Rb4SeTe (R-3m), (11-20) in-plane biaxial strain of -3.6% by DFT (PBEsol) (remark: without LO-TO splitting) -> top zone-centre optical mode 116 cm^-1
PtZrHfS6 (P3m1) by r2SCAN+D3(BJ) (remark: without LO-TO splitting) -> top zone-centre optical mode 360 cm^-1
W2ZrTiN4 (Amm2) by DFT (PBEsol) (remark: without LO-TO splitting) -> top zone-centre optical mode 652 cm^-1
Li3TaO4 (I-42m) by hybrid DFT (HSE06) (remark: without LO-TO splitting) -> top zone-centre optical mode 854 cm^-1
MgGeO2 (P63mc) by r2SCAN+rVV10 (remark: without LO-TO splitting) -> top zone-centre optical mode 671 cm^-1
YAlF6 (Fm-3m) by DFT (r2SCAN) (remark: without LO-TO splitting) -> top zone-centre optical mode 660 cm^-1
Cd3Mg2Se2Te3 (Imm2), at a pressure of 8 GPa by DFT (r2SCAN) (remark: without LO-TO splitting) -> top zone-centre optical mode 346 cm^-1
Zn5Sr (F-43m) by PET-OMAD-S (machine-learned potential) (remark: without LO-TO splitting) -> top zone-centre optical mode 210 cm^-1
CoB2 (P63/mmc) by hybrid DFT (HSE06) (remark: without LO-TO splitting) -> top zone-centre optical mode 704 cm^-1
CsC2O2 (C2/m), uniaxial [010] strain of -1.2% by DFT (PBEsol) (remark: without LO-TO splitting) -> top zone-centre optical mode 1774 cm^-1
AgCu3Cs4 (Pmm2) by BEEF-vdW (remark: without LO-TO splitting) -> top zone-centre optical mode 149 cm^-1
MgAs2 (I4122), +1.8% shear deformation between [110] and [001] by DFT (PBEsol) (remark: without LO-TO splitting) -> top zone-centre optical mode 296 cm^-1
RhY2Si (Amm2) by rev-vdW-DF2 (remark: without LO-TO splitting) -> top zone-centre optical mode 304 cm^-1
SnSc2MgO6 (R3) by MACE-MPA-0 (machine-learned potential) (remark: without LO-TO splitting) -> top zone-centre optical mode 617 cm^-1
In3GaAs4 (P2/m), at a pressure of 1.5 GPa by DFT (r2SCAN) (remark: without LO-TO splitting) -> top zone-centre optical mode 201 cm^-1
Mo3B4 (Immm) by PET-OMAD-S (machine-learned potential) (remark: without LO-TO splitting) -> top zone-centre optical mode 771 cm^-1
Ti4CAs2N (P-3m1) by DFT (PBEsol) (remark: without LO-TO splitting) -> top zone-centre optical mode 611 cm^-1
PtSnS2Se2 (C2/m), uniaxial [001] strain of +0.8% by r2SCAN+D3(BJ) (remark: without LO-TO splitting) -> top zone-centre optical mode 324 cm^-1
Zn2LaMg2 (I4/mmm), (110) in-plane biaxial strain of -3% by DFT (r2SCAN) (remark: without LO-TO splitting) -> top zone-centre optical mode 299 cm^-1
MoYN3 (Ama2) by DFT (r2SCAN) (remark: without LO-TO splitting) -> top zone-centre optical mode 930 cm^-1
Rh2PtIn (P4/mmm) by DFT (PBEsol) (remark: without LO-TO splitting) -> top zone-centre optical mode 223 cm^-1
SnLa2MgO6 (R-3), uniaxial [0001] strain of +2.4% by optPBE-vdW (remark: without LO-TO splitting) -> top zone-centre optical mode 633 cm^-1; vs expt.: unstrained SnLa2MgO6 (P21/c): highest zone-centre phonon = 668.6 cm⁻¹ (powder, Raman)
Co2YSi2 (I4/mmm), in the CaCo2Si2 lattice by PET-OMat-S (machine-learned potential) (remark: without LO-TO splitting) -> top zone-centre optical mode 386 cm^-1
CsPbTlCl6 (P312) by DFT (r2SCAN) (remark: without LO-TO splitting) -> top zone-centre optical mode 240 cm^-1